Computed values

Q: What does r2SCAN meta-GGA give for As substituting for Ge (site 2 of 2) in GeSi4 (Cm) (1 in 6)?
A: The substitution energy E_sub is 0.57 eV.

Q: What does PBE0 give for substitutional C on the N site (next to 3 V) in Sb₃V₃N₈ (R3) (1 in 16)?
A: The theoretical occupied-unoccupied gap is 1.781 eV, the total spin magnetic moment of the cell is 1 μ_B and the maximum site-projected spin moment is 0.324 μ_B.

Q: What does GGA-PBE give for 3C-AlN(110) surface (7.8 Å film)?
A: The surface formation energy is 2.22 J/m².

Q: What does HSE06@PBE give for In₂PAs (P3m1)?
A: The theoretical band gap Eg is 0.75 eV.

Task: estimate the WC result for the (100) surface of FeCoB2 (Pmn21) (9.0 Å film).
Answer: net magnetization 0.30 μB/atom

Q: What does r2SCAN meta-GGA give for a neutral S vacancy (next to 1 Zr) in perovskite BaZrS3 (Pnma) (40-atom cell) (remark: doubtful: the moment doesn't fit the electron count, so bands are partly filled on this k-mesh)?
A: The total spin magnetic moment of the cell is 1.093 μ_B and the maximum site-projected spin moment is 0.144 μ_B.

Task: estimate the AM05 result for TiSiC₂(101̄0) surface (P6₃mc) (13.8 Å film).
Answer: VBM depth below vacuum 3.32 eV

Q: What does PET-OMat-S (machine-learned potential) give for Sn substituting for Al in FeAl (Pm-3m) (1 in 16)?
A: The substitution energy E_sub is 1.46 eV.

Q: What does PBEsol+D3(BJ) give for In₂Al₅ (C2/m)?
A: The electronic density of states near the Fermi level (within about 0.2 eV) is 0.398 states/eV per atom.

Experiment gives WS2 (R3m) an ionisation energy of 5.74 eV (film, 1 layer).
Q: What does DFT-LDA give for a two-dimensional crystal of tungstenite (WS₂) (P6₃/mmc) (5 layers)?
A: The VBM depth below vacuum is 5.41 eV.

Q: What does DFT-LDA give for orthorhombic TiNiSi(010) surface (Pnma) (3.6 Å film)?
A: The electronic density of states near the Fermi level (within about 0.2 eV) is 0.895 states/eV per atom.

Q: What does r2SCAN meta-GGA give for Co₂NiSi₆(100) surface (Immm) (5.7 Å film)?
A: The work function φ is 4.98 eV.

Q: What does HSE06@PBE give for NaSbO₂(001) surface (C2/c) (10.9 Å film)?
A: The EA is 2.81 eV.

Task: estimate the PET-OMAD-S+D3(BJ) (machine-learned potential) result for MoSeTe (P6₃mc).
Answer: formation enthalpy -0.46 eV per atom

Q: What does revTPSS give for PtInAl (F4̄3m) (remark: doubtful)?
A: The electronic density of states near the Fermi level (within about 0.4 eV) is 0.421 states/eV per atom.

Task: estimate the PET-MAD-S 1.6 (machine-learned potential) result for Mg₂AsCl(112̄0) surface (R3m) (8.7 Å film).
Answer: surface formation energy 0.35 J/m²